First-principles data

Task: estimate the DFT (r2SCAN) result for Sc<sub>2</sub>InAlN<sub>4</sub> (space group R-3m).
Answer: theoretical band gap 1.82 eV

Task: estimate the PBE0@PBE result for thortveitite-type Mg<sub>2</sub>As<sub>2</sub>O<sub>7</sub> (-1.5% biaxial strain in the (010) plane).
Answer: theoretical band gap 5.90 eV

Q: What does DFT (LDA) give for hexagonal LiO?
A: The theoretical band gap is 2.12 eV.
Measurements on it find an optical gap of 3.0 eV (powder, 295 K, UV/Vis diffuse reflectance).

Q: What does rVV10 give for RuIr5 (space group C2/m) (-2.4% uniaxial strain along [001])?
A: The theoretical band gap is 0.00 eV.

Task: estimate the DFT (r2SCAN) result for HfZrSiGe (space group Pm) (+1% biaxial strain in the (001) plane).
Answer: theoretical band gap 0.00 eV

Task: estimate the hybrid DFT (HSE06) result for a 2D sheet of MoO<sub>3</sub> (+1.6% biaxial strain in its plane).
Answer: theoretical band gap 3.41 eV

Q: What does GW (G0W0 from PBEsol) give for NaYAsBr (space group R3m) (+1% biaxial strain in the (0001) plane)?
A: The theoretical band gap is 2.94 eV.

Task: estimate the PBE0 result for In<sub>2</sub>PN (space group P-4m2).
Answer: theoretical band gap 0.64 eV

Q: What does revPBE give for Ba<sub>2</sub>InNbO<sub>6</sub> (space group P4/mmm)?
A: The theoretical band gap is 0.31 eV.

Task: estimate the PBE0@PBE result for SnCO4 (space group Cc).
Answer: theoretical band gap 4.83 eV

Task: estimate the r²SCANh result for BaSrTi<sub>2</sub>O<sub>6</sub> (space group Fm-3m) (+2.4% biaxial strain in the (110) plane).
Answer: theoretical band gap 2.85 eV
As measured, Ba0.5Sr0.5TiO3 (alloy, Pm-3m) has an optical gap of 3.05 eV (film, spin-coated at 5500 rpm on Si(100), annealed 850 C, reflectance Tauc plot).

Q: What does DFT (LDA) give for MnNiSSe (space group Pmc2<sub>1</sub>) (+0.5% uniaxial strain along [100])?
A: The theoretical band gap is 0.00 eV.

Q: What does hybrid DFT (HSE06) give for Sr<sub>2</sub>HfZrO<sub>6</sub> (space group I4/m) (-2% biaxial strain in the (110) plane)?
A: The theoretical band gap is 5.42 eV.

Task: estimate the PBE0 result for B<sub>2</sub>AlP<sub>2</sub>As (space group P3m1) (-1.2% uniaxial strain along [0001]).
Answer: theoretical band gap 2.07 eV

Task: estimate the DFT-PBE result for Ir<sub>2</sub>GeSi (space group P4/mmm).
Answer: theoretical band gap 0.00 eV

Task: estimate the DFT-PBEsol result for Yb<sub>2</sub>SnTiO<sub>6</sub> (space group P4/mmm) (remark: 4f levels left out).
Answer: theoretical band gap 1.76 eV

Task: estimate the PBE0@PBE result for GeSi<sub>15</sub> (space group Amm2) (+0.5% biaxial strain in the (010) plane).
Answer: theoretical band gap 1.77 eV

Task: estimate the DFT (LDA) result for Al<sub>3</sub>AsSb<sub>2</sub> (space group I-4m2).
Answer: theoretical band gap 0.88 eV

Task: estimate the DFT (r2SCAN) result for Pb<sub>3</sub>Sn<sub>2</sub>ZnSe<sub>6</sub> (space group P4mm).
Answer: theoretical band gap 0.26 eV

Q: What does DFT (LDA) give for L12 TiPt<sub>3</sub> (space group Pm-3m) (+1% biaxial strain in the (110) plane)?
A: The theoretical band gap is 0.00 eV.

Q: What does DFT (LDA) give for SnSi5C4Ge2 (space group Cm)?
A: The theoretical band gap is 0.00 eV.

Task: estimate the DFT-PBEsol result for Cs2LiInCl6 (space group R-3m) (-1.6% biaxial strain in the (0001) plane).
Answer: theoretical band gap 3.36 eV

Q: What does HSE06@PBE give for a sheet of SnGeSb4S8 (remark: doubtful: the step to a band edge, which was taken from another method's bands, may not hold here)?
A: The theoretical band gap is 0.44 eV.

Q: What does HSE03 give for Pb<sub>2</sub>ZrTiO<sub>6</sub> (space group Pmm2)?
A: The theoretical band gap is 3.36 eV.

Q: What does DFT (LDA) give for VCd2Ge (space group P4/mmm)?
A: The theoretical band gap is 0.00 eV.

Task: estimate the DFT (r2SCAN) result for SiCO<sub>4</sub> (space group C222<sub>1</sub>) (-3.6% uniaxial strain along [001]).
Answer: theoretical band gap 7.33 eV

Task: estimate the DFT-PBEsol result for HfZrTi2Si4 (space group Pmmm) (at 6 GPa).
Answer: theoretical band gap 0.00 eV

Q: What does B3LYP give for zinc-blende SiSn?
A: The theoretical band gap is 1.68 eV.

Task: estimate the DFT-PBEsol result for In<sub>6</sub>AlAs<sub>5</sub>Sb<sub>2</sub> (space group Cm) (-0.5% uniaxial strain along [010]).
Answer: theoretical band gap 0.00 eV

Q: What does GW (G0W0 from PBEsol) give for Ga<sub>2</sub>AlSbAs<sub>2</sub> (space group I-4m2)?
A: The theoretical band gap is 1.02 eV.

Q: What does revPBE give for YGaN2 (space group R-3m)?
A: The theoretical band gap is 1.53 eV.

Task: estimate the HSE06@PBE result for Ge<sub>2</sub>SnSiO<sub>8</sub> (space group P1) (-2.25% biaxial strain in the (001) plane, other dimensions held).
Answer: theoretical band gap 5.14 eV